DFT results

HSE06 run on CoFe7 [I4/mmm] (remark: doubtful: it includes the strain energy of another functional's geometry) finished: formation energy from the elements = -0.02 eV atom⁻¹
BEEF-vdW run on SbInO3 [Pnma], [010], [001] shear strain component = +3.6% finished: calculated minimum direct band gap = 2.023 eV
PBEsol run on Sn3Pd2Ni6Sb [Pmm2], uniaxially strained by -0.5% along [001] finished: mean density of states in a window of roughly ±0.4 eV centred on E_F = 0.648 states/eV per atom, E_strained − E_unstrained = 0.190 meV atom⁻¹, uniaxial stress (tension positive) = -0.736 GPa
r2SCAN run on Sc2Fe6N [P4/mmm] (remark: doubtful) finished: volume per atom = 12.5 Å3/atom
MACE-MPA-0 (machine-learned potential) run on Cu2Au3Ba [P6/mmm], at the lattice parameters of BaPt3Cu2 finished: bulk modulus = 126 GPa
rVV10 run on α-krypton difluoride [I4/mmm], at a pressure of 1 GPa finished: volume per atom = 17.3 Å3/atom
r2SCAN run on Cu3BeTe4 [P-43m] finished: volume per atom = 24.3 Å3/atom
r2SCAN run on AlGa2B2As5 [Cm], -0.5% isotropic strain within the (010) plane finished: harmonic mean of the directional hole effective masses = 0.208 m0, E_strained − E_unstrained = 0.670 meV atom⁻¹, average in-plane stress (tensile positive) = -1.153 GPa
PET-OMat-S (machine-learned potential) run on WTaSi3C5 [P3m1] (remark: without LO-TO splitting) finished: highest Γ-point phonon frequency = 821 1/cm
r2SCAN run on PbZrSr2O6 [P21/c] finished: threshold energy for strong absorption (10 per micrometer) = 3.455 eV, reflectivity at 589 nm = 14.62 %, real refractive index (589 nm) = 2.238, Im(ñ) at 589 nm = 0.000, real refractive index (193 nm) = 2.483, Im(ñ) at 193 nm = 1.162
PBEsol+DMFT run on Nb2Pt3S6Se4 [P3m1] finished: calculated band gap E_g = 0.00 eV
LDA run on ordered H3In0.5Ga0.5NF3 [Cm], +1% isotropic strain within the (001) plane (remark: doubtful) finished: harmonic mean of the directional hole effective masses = 4.677 m0
LDA run on C32H30O8S2 [P-1], at a pressure of 2 GPa (remark: doubtful) finished: CBM effective mass = 3.65 m0
SCAN run on CaPb2 [R-3m] finished: mean density of states in a window of roughly ±0.2 eV centred on E_F = 0.188 states/eV per atom, mean Fermi speed = 4.984 10⁵ m/s
r2SCAN run on ordered PbS0.25Se0.75 [R-3m] finished: D_calc = 7.930 g/cm³, mean nearest-neighbor separation = 3.054 Å, cell parameter a = 4.332 Å, cell parameter along the c axis = 42.43 Å, ⟨d⟩ from the Pb site to its 6 NNs = 3.063 Å
LDA run on yttrium bismuthide (YBi) [Pm-3m] (remark: doubtful) finished: mean Fermi speed = 3.420 10⁵ m/s
MGGAC run on SnSi4O9 [C2], at a pressure of 3 GPa finished: calculated minimum direct band gap = 3.557 eV
HSE06 run on ordered Ge3Sn0.5Si1.5C3 [Pm], (001) biaxial strain, ε_∥ = +2%, ε_⊥ = 0 finished: calculated band gap E_g = 0.82 eV
PBEsol run on BaCF [C2/m] finished: volume per atom = 21.0 Å3/atom
MS0 run on titanium dioxide(B) [C2/m] finished: calculated minimum direct band gap = 3.520 eV [experimental value: TiO2 (anatase, I41/amd): smallest direct gap = 3.98 eV (experiment quoted from earlier work)]
r2SCAN run on CoPt2Cu [P4/mmm] finished: bulk modulus = 221 GPa
PET-OMat-S (machine-learned potential) run on FeTaAs [P-62m] finished: bulk modulus = 202 GPa
PBEsol run on Ga2Li2O3Te [C2] finished: CBM effective mass = 0.34 m0
r2SCAN run on YBi2S4Cl [C2/m], at a pressure of 1 GPa finished: longest S–neighbour distance in the first coordination sphere = 2.741 Å, ΔV/V = -2.544 %